| Formula | Space group | Case | experiment | Functional | Remark | Theoretical band gap [eV] |
|---|---|---|---|---|---|---|
| tetragonal Np₂Pt₂Sn | P4/mbm | - | - | LDA (VWN) | - | 0.0 |
| monoclinic In₄PbGe₃Te₄ | Pm | +0.75% equibiaxial strain in (001) | - | r²SCAN+rVV10 | - | 0.0 |
| zircon-type ScVO4 | I41/amd | -3% biaxial strain in the (110) plane | unstrained ScVO4 (I41/amd): optical gap 3.49 eV (77 K, lowest band of the luminescence excitation spectrum) | r²SCAN | - | 3.1 |
| In2SnGeGa2Se6 | Amm2 | +2.25% biaxial strain in the (001) plane | - | HSE12s | - | 0.0 |
| monoclinic CoNi₄Cu₂ | C2/m | - | - | HSE | doubtful: the cell isn't fully relaxed | 0.0 |
| Ne | Im-3m | - | Ne (Fm-3m): band gap 21.48 eV | HSE06+D3 | - | 14.7 |
| monoclinic NaMg₂AlSeS₃ | Cm | +2% equibiaxial strain in (010) | - | CAM-B3LYP | - | 6.8 |
| VNiSb | Pnma | on the lattice of VNiAs | - | r²SCAN | - | 0.0 |
| orthorhombic FeRu₄CoAl₆ | Amm2 | - | - | HSE | not the ground state | 0.0 |
| monoclinic Nb₄Co₃Ni₃Ti₂ | Pm | - | - | GGA-PBEsol | - | 0.0 |
| tetragonal V₁₀MnCuSi₄ | I4̄2m | - | - | LDA | - | 0.0 |
| monoclinic Sc₄AlSeS₂ | P2/m | - | - | vdW-DF2 | - | 0.0 |
| indium β-alumina (InAl₁₁O₁₇) | - | - | - | HSE | - | 4.8 |
| tetragonal LaRhIn₄Si₂ | P4/mmm | - | - | PBEsol+DMFT | - | 0.0 |
| monoclinic sodium antimony disulfide | C2/m | +1.5% equibiaxial strain in (001) | unstrained NaSbS2 (monoclinic, C2/c): band gap 1.73 eV (powder, 300 K, UV-Vis diffuse reflectance) | HSE06@PBE | - | 0.8 |
| tetragonal K₃In₂Br₅ | I4/mmm | - | - | GW (G0W0 from r²SCAN) | - | 3.1 |
| monoclinic Sc₃Au₂Al₄ | C2/m | - | - | r²SCAN+SOC | - | 0.0 |
| tetragonal BaSb₄O₆ | P4/mmm | - | - | HSEsol | - | 0.0 |
| wurtzite HgSe | P63mc | - | HgSe (F-43m): band gap 0.0 eV (zero-gap material) | HSE | - | 0.0 |
| monoclinic CuCd₂InSe₄ | Cm | - | CuCd2InSe4 (alloy, F-43m): band gap 1.05 eV | HSE | - | 0.7 |
| cubic PtIn₄ | Im3̄m | - | - | MS-B86bl | - | 0.0 |
| trigonal GaAl₃N₂P₂ | P3m1 | - | - | OFR2 | - | 0.0 |
| tetragonal Ba₃ZnP₂O | P4/mmm | under an applied pressure of 1.5 GPa | - | PBEsol+U | - | 0.3 |
| Cd5ZnSSe5 | P3m1 | -2% biaxial strain in the (0001) plane | - | GW (G0W0 from r²SCAN) | - | 1.5 |